## Mn3NiF8 (#10)
AM05 results
net magnetic moment μ: 0.2 μ_B/atom

## Gd2Cu9Al (#65)
PBE+U results
net magnetic moment μ: 0.0 μ_B/atom

## FePt2Ni5 (P4/mmm), -1.5% biaxial strain in the (001) plane
DFT (PBEsol) results
net magnetic moment μ: 0.8 μ_B/atom

## MnZn2O3 (#8)
DFT-LDA results
net magnetic moment μ: 0.0 μ_B/atom

## CuZnO2 (#156)
DFT (PBE) results
net magnetic moment μ: 0.2 μ_B/atom

## rutile nickel fluoride (#136), (001) plane strained biaxially by +1.6%
DFT (PBE) results
net magnetic moment μ: 0.0 μ_B/atom

## Nb3VO8 (Cmmm)
DFT (PBEsol) results
remark: not the ground state
net magnetic moment μ: 0.2 μ_B/atom

## FeCoPtNi (#47)
DFT (PBEsol) results
net magnetic moment μ: 1.4 μ_B/atom
experiment: Fe0.25Co0.25Ni0.25Pt0.25 (alloy, Fm-3m): saturation moment per atom 1.464 μB (magnetization isotherm at 50 K)

## MnCo6Pt (P4/mmm), -0.75% biaxial strain in the (100) plane
DFT (PBEsol) results
net magnetic moment μ: 1.1 μ_B/atom

## BaFe3NiC (#191)
DFT (PBE) results
net magnetic moment μ: 1.0 μ_B/atom

## CrCl3 (P3212)
r²SCAN+rVV10 results
net magnetic moment μ: 0.8 μ_B/atom
experiment: CrCl3 (rhombohedral low-temperature phase, R-3): saturation moment per atom 0.75 μB (in a saturating field, 2 K, magnetization)

## Fe3CoNi8 (#10), uniaxial [001] strain of +2.25%
r2SCAN meta-GGA results
net magnetic moment μ: 1.4 μ_B/atom

## Fe2InP (P21), -2.4% biaxial strain in the (100) plane, other dimensions held
DFT (PBEsol) results
net magnetic moment μ: 0.5 μ_B/atom

## Ni3Co3Sn2 (Pmm2)
DFT (PBEsol) results
net magnetic moment μ: 0.4 μ_B/atom

## K2FeGaF7 (#74)
r2SCAN meta-GGA results
net magnetic moment μ: 0.0 μ_B/atom

## NiFe (#12)
DFT (PBE) results
net magnetic moment μ: 1.6 μ_B/atom
experiment: Fe0.5Ni0.5 (alloy, Fm-3m): saturation moment per atom 1.65 μB (magnetisation)